First-principles data

Within r²SCAN, NiMn2S4 (space group Fd-3m) is found to have a magnetic moment per atom of 0.9 μ_B/atom.
Within r²SCAN+rVV10, Pb3CdSe4 (space group R-3m) is found to have a formation energy of -0.7 eV atom⁻¹.
Experimentally, ScVO4 (I41/amd) has a bulk modulus of 178 GPa (zircon, 300 K, high-pressure powder XRD). zircon ScVO4 was studied in HSE06, where its bulk modulus K at the HSE06 level equals 164 GPa, its G_HSE06 equals 42 GPa and its Young's modulus E from the HSE06 hybrid functional equals 117 GPa.
Ti4MoCo (space group Cmmm) was studied in r²SCAN+DMFT at 600 K with a fixed double counting, paramagnetic, where its paramagnetic DMFT band gap equals 0.0 eV, its ratio of the DMFT effective mass to the band mass equals 1.19, its Sommerfeld constant per formula unit calculated within DMFT equals 26.8 mJ/(mol K²), its maximum root-mean-square z component of the instantaneous local moment in DMFT equals 1.66 Bohr magnetons and its largest long-lived local moment of the paramagnet along a single axis from dynamical mean-field theory equals 0.19 Bohr magnetons.
Within r²SCAN, NdFeSi3 (space group I4mm) (remark: 4f moments left out) is found to have a magnetic moment per atom of 0.0 μ_B/atom.
In the lab, LiAsO3 (R-3) shows a volume of 9.48 Å³/atom (diffraction). LiAsO3 (space group R3c) was studied in r²SCAN, where its volume equals 9 A^3/atom.
Within r²SCAN+rVV10, Rb4H4Te2O10·10H2O (space group P-1) is found to have a volume of 10 A^3/atom.
A (1 1 1)-oriented surface of Ru2MnAl (space group Fm-3m) was studied in r²SCAN, where its surface energy γ equals 3.0 J m-2.
Within HSE06 fit to orders, FeSbO4 (space group I41md) (transition: Néel) is found to have a mean-field T_N from exchange constants fitted to magnetic orderings in HSE06 of 314 K, a paramagnetic Curie temperature θp by energy-mapping analysis with HSE06 of -433 K, a magnon bandwidth from HSE06 energy mapping of 34 meV and a spin-wave velocity vsw from exchange constants fitted to magnetic orders in HSE06 of 10.3 km/s.
Mn2GaGe (space group P4/mmm) was studied in r²SCAN, where its formation energy equals -0.1 eV atom⁻¹.
A (0 0 1)-oriented surface of LaNb4O6 (space group P4/mmm) was studied in r²SCAN, where its surface energy γ equals 1.2 J m-2.
Ti6Ni7Al16 (space group Fm-3m) was studied in r²SCAN, where its bulk modulus B0 equals 144 GPa.